Simulation summary

PtRh₃ in Cmmm, orthorhombic by DFT-PBEsol => enthalpy of formation 0.0 eV per atom
MgTiO₃ in C2/m, monoclinic by optB86b-vdW (remark: doubtful: it includes the strain energy of another functional's geometry) => enthalpy of formation -3.1 eV per atom [expt.: MgTiO3 (R-3): formation enthalpy = -1572 kJ/mol (powder, 298 K, quoted from thermochemical tables)]
Ti2Mo2Se5Te3 in P3m1 by optB88-vdW (remark: doubtful: it includes the strain energy of another functional's geometry) => enthalpy of formation -0.7 eV per atom
In3Li in Pm-3m by hybrid DFT (HSE06) (remark: doubtful: it includes the strain energy of another functional's geometry) => enthalpy of formation -0.2 eV per atom
CuAgAl2C2O2Cl8 in P1 by DFT (LDA) => enthalpy of formation -1.1 eV per atom
ZnMnP in P4/nmm by r²SCAN+rVV10 (remark: doubtful: it includes the strain energy of another functional's geometry) => enthalpy of formation -0.3 eV per atom
Rb₂SrSnTe₄ in I4̄2m, tetragonal by DFT-PBEsol => enthalpy of formation -0.9 eV per atom
PdAs₂ in Pa3̄, cubic by DFT-PBEsol => enthalpy of formation -0.4 eV per atom
BaAg3Pb in I4mm by WC => enthalpy of formation -0.2 eV per atom
V₄PtZn in P4/mmm, tetragonal by DFT (LDA) (remark: doubtful: it includes the strain energy of another functional's geometry) => enthalpy of formation -0.1 eV per atom
Ti4C2PSe in P-6m2 by MACE-MPA-0 (machine-learned potential) => enthalpy of formation -1.0 eV per atom
V₃Mn₆Al₂Ga in Immm, orthorhombic by r²SCAN+rVV10 (remark: doubtful: it includes the strain energy of another functional's geometry) => enthalpy of formation -0.4 eV per atom
CsCdP in P63/mmc by DFT-PBEsol => enthalpy of formation -0.3 eV per atom
WMo₂S₅Se in P3m1, trigonal by r²SCAN+D3(BJ) => enthalpy of formation -1.0 eV per atom
SrCu₂SiS₄ in I4̄2m, tetragonal by DFT (LDA) (remark: doubtful: it includes the strain energy of another functional's geometry) => enthalpy of formation -1.0 eV per atom
MgPd2Sn in Fm-3m by RPA@r²SCAN => enthalpy of formation -0.7 eV per atom